Simulation summary

crystal & symmetry & case & method & remark & result & measured \\
\hline
Ti4Al3 & P6/mmm & +3% shear strain between [1-100] and [0001] & EAM (force field) & doubtful: it relaxed to a cell whose proportions differ from the given one's by over 8% & energy relative to the unstrained structure 1.478 meV/atom; shearing stress 0.946 GPa & - \\
HfZrSe2Te2 & P-3m1 & +1% biaxial strain in the (0001) plane, other dimensions held & rVV10 & without LO-TO splitting & highest phonon wavenumber at q = 0 (without LO–TO splitting) 212 1/cm & - \\
BaPdTe & I41md & - & HSE & - & theoretical direct gap Eg,dir 1.023 eV & - \\
ScO2 & P-1 & +3% uniaxial strain along [001], other dimensions held & r²SCAN & without LO-TO splitting & highest phonon wavenumber at q = 0 (without LO–TO splitting) 1071 1/cm & - \\
Au3Zn & P4/mmm & - & HSE & without LO-TO splitting & highest phonon wavenumber at q = 0 (without LO–TO splitting) 166 1/cm & - \\
Ti2GaC & R3m & - & BLYP & - & E_f -0.75 eV per atom & - \\
InN (indium nitride) & F-43m & under biaxial strain of -1.5% in the (110) plane & vdW-DF3-opt1 & - & theoretical energy gap 0.00 eV & unstrained InN (zincblende, F-43m): band gap 0.61 eV (direct) \\
Ag & Fm-3m & - & PET-OMAD-S (machine-learned potential) & - & cell volume per atom 16.6 Å3/atom & volume 17.06 Å³/atom (diffraction) \\
A15 V3Ir & Pm-3n & +2.4% biaxial strain in the (111) plane & LDA & - & mean density of states in a window of roughly ±0.2 eV centred on EF 0.721 states/eV per atom & - \\
orthorhombic zirconium molybdate & - & under biaxial strain of +1.6% in the (001) plane & GGA-PBEsol & without LO-TO splitting & highest phonon wavenumber at q = 0 (without LO–TO splitting) 998 1/cm & - \\
InAl5As3P3 & P3m1 & - & GGA-PBEsol & - & frequency of the lowest Γ-point optical mode (negative values denote imaginary frequencies) 37.17 1/cm & - \\
Cs3AuI2 & I4/mmm & - & rev-vdW-DF2 & - & E_f -1.31 eV per atom & - \\
InAlS2 & Ima2 & - & r²SCAN & - & cell volume per atom 24.0 Å3/atom & - \\
W3TiC2Si2 & P3m1 & - & PET-OMat-S (machine-learned potential) & - & frequency of the lowest Γ-point optical mode (negative values denote imaginary frequencies) 71.53 1/cm & - \\
CaAg2S2 & P-3m1 & - & PET-MAD-S 1.6 (machine-learned potential) & - & cell volume per atom 20.9 Å3/atom & - \\
MgTiAuZn & F-43m & - & MS2 & - & mean density of states in a window of roughly ±0.2 eV centred on EF 0.477 states/eV per atom; mean Fermi velocity ⟨vF⟩ 4.302 10⁵ m/s & - \\
Sc6Bi2SbS3 & C2/m & - & GGA-PBEsol & - & speed of sound (longitudinal, polycrystalline) 4.894 km/s; transverse sound velocity vt of the polycrystalline aggregate 2.710 km/s; θD^el 326.4 K & - \\
SnWMoS6 & Cm & - & r²SCAN+rVV10 & without LO-TO splitting & highest phonon wavenumber at q = 0 (without LO–TO splitting) 430 1/cm & - \\
Na3MoO3F3 & R3 & - & MACE-MPA-0 (machine-learned potential) & - & cell volume per atom 14.2 Å3/atom & volume 13.31 Å³/atom (diffraction) \\
orthorhombic silicon diselenide & - & P = 1 GPa & r²SCAN0 & - & theoretical energy gap 3.38 eV & SiSe2 (phase not stated) at ambient pressure: band gap 2.4 eV \\
rutile-type tungsten dioxide & - & under biaxial strain of +1% in the (100) plane & WC & - & mean density of states in a window of roughly ±0.2 eV centred on EF 0.265 states/eV per atom; energy relative to the unstrained structure 2.464 meV/atom; mean in-plane stress (negative in compression) 3.540 GPa & - \\
TaWSe3S & Pm & under biaxial strain of +0.75% in the (001) plane & r²SCAN+D3(BJ) & - & mean density of states in a window of roughly ±0.2 eV centred on EF 0.449 states/eV per atom; energy relative to the unstrained structure 1.780 meV/atom; mean in-plane stress (negative in compression) 1.813 GPa & - \\
Al6WO12 & R-3 & - & r²SCAN+D3(BJ) & - & reciprocal of the direction-averaged inverse hole effective mass 1.012 m_0 & - \\
Ba2Ni3 & P-3m1 & - & LAK & - & mean density of states in a window of roughly ±0.4 eV centred on EF 0.916 states/eV per atom & - \\
La2MgZnN & P4/mmm & - & HISS & - & frequency of the lowest Γ-point optical mode (negative values denote imaginary frequencies) -120.3 1/cm & - \\
HfSn2GeO8 & P2/m & - & HSE & - & theoretical energy gap 3.48 eV & - \\
Mg4TiSiO8 & F-43m & - & PET-OMAD-S (machine-learned potential) & - & average κL at 300 K 18.83 W/(m K); average lattice thermal conductivity of the isotopically pure crystal at 300 K 19.12 W/(m K) & - \\
CdHg2S3 & I-4m2 & - & GGA-PBEsol & - & B0 61 GPa & - \\
double perovskite tricalcium tungstate & - & under biaxial strain of -1.2% in the (100) plane & HSE & - & longest Ca–neighbour distance in the first coordination sphere 2.714 Å; out-of-plane strain ε⊥ for the (100) orientation 0.924 % & - \\
ZrHf3C4 & Cmmm & - & HSE03 & - & mean density of states in a window of roughly ±0.2 eV centred on EF 0.105 states/eV per atom & - \\
W3MoS4O4 & Pm & ε = -3% along [100], all other strain components zero & HSE06+D3(BJ) & - & theoretical direct gap Eg,dir 1.911 eV & - \\
Li3MoSe3F3 & R3 & - & HSE & - & E_f -1.64 eV per atom & - \\